Experiment gives V3Ge (Pm-3n) a volume of 13.65 Å³/atom (diffraction). A15-type V3Ge was studied in HSEsol, where its atomic volume equals 13.0 Å3/atom.
Measurements on BaClF (P4/nmm) find a volume of 23.56 Å³/atom (diffraction). Within AM05, matlockite-type BaClF (space group P4/nmm, tetragonal) is found to have an atomic volume of 23.1 Å3/atom.
As measured, Sb2Te3 (R-3m) has a volume of 31.24 Å³/atom (diffraction). Within PET-MAD (a learned potential that was trained on r²SCAN), at its own relaxed structure and not DFT's, rhombohedral Sb2Te3 (space group R-3m, rhombohedral) is found to have an atomic volume of 34.1 Å3/atom.
Within SCAN, SrIn2As2 (space group P63/mmc) is found to have an atomic volume of 28.2 Å3/atom.
When ScPt (Pm-3m) is measured, the volume is 17.48 Å³/atom (diffraction). B2 ScPt (space group Pm-3m) was studied in r2SCAN meta-GGA, where its atomic volume equals 17.7 Å3/atom.
In the lab, LiFePO4 (Pnma) shows a volume of 10.40 Å³/atom (293 K, diffraction). alpha-LiFePO4 was studied in BEEF-vdW, where its atomic volume equals 10.8 Å3/atom.
In experiments on Ba2 Cl1 Cs1 S4 Sn1 (P21/c), the volume is 30.44 Å³/atom (153 K, diffraction). Within r²SCAN+D4, Ba2 Cl1 Cs1 S4 Sn1 (space group P21/c, monoclinic) is found to have an atomic volume of 31.0 Å3/atom.
Measurements on Er1 O4 P1 (I41/amd) find a volume of 11.73 Å³/atom (diffraction). Er1 O4 P1 (space group I41/amd, tetragonal) was studied in revPBE+D3, where its atomic volume equals 11.8 Å3/atom.
Measurements on FeAl2O4 (Fd-3m) find a volume of 9.69 Å³/atom (diffraction). Within PBE+U, FeAl2O4 spinel is found to have an atomic volume of 10.0 Å3/atom.
As measured, Sb2Te2Se (R-3m) has a volume of 30.32 Å³/atom (302 K, diffraction). tetradymite-type Sb2Te2Se was studied in SCAN, where its atomic volume equals 31.5 Å3/atom.
1T-HfTe2 (space group P-3m1) was studied in MS2, where its atomic volume equals 30.0 Å3/atom.
In the lab, Br2 Zn1 (I41/acd) shows a volume of 29.42 Å³/atom (diffraction). Br2 Zn1 (space group I41/acd, tetragonal) was studied in RPBE (remark: it relaxed far from the starting structure), where its atomic volume equals 42.0 Å3/atom.